DFT results

NbV₃Ge₈ [Immm]
functional: SOGGA11
calculated band gap: 0.0 eV

CaPb₃Ge₂O₈ [C2], ε_[010] = -1%, uniaxial
functional: LDA
calculated band gap: 2.9 eV

La₂MnIr₃As₄ [P4̄m2]
functional: HSE06
calculated band gap: 0.0 eV

MgBi₂O₆ [P3̄1m]
functional: HSE06
remark: doubtful: two programs disagree under PBEsol
calculated band gap: 2.1 eV
lab value: MgBi2O6 (P42/mnm): band gap 1.8 eV (powder, optical band gap)

LiCd₂GaTe₄ [I4̄2m]
functional: TASK
calculated band gap: 2.4 eV

Y2SSe2 [C2/m]
functional: GW (G₀W₀@r2SCAN)
calculated band gap: 2.6 eV

BaTiP2 [R-3m]
functional: HSE06
calculated band gap: 0.0 eV

ordered In₂Si₀.₅Ge₀.₅S₅ [P1]
functional: HSE06
calculated band gap: 2.8 eV